Calculated properties

Rh2MnPb in Fm-3m / r2SCAN+rVV10 / largest atomic moment 4.05 μB / magnetisation 0.92 T / size of the spin polarisation at Fermi level 57 % / lead of parallel spins over the best other order 109 meV per magnetic atom [lab value: saturation moment per atom 1.03 μB (saturation magnetisation)]
Al1 Mo1 O4 in No. 12 / r2SCAN+U / largest atomic moment 0.46 μB / magnetisation 0.00 T / lead of parallel spins over the best other order -5 meV per magnetic atom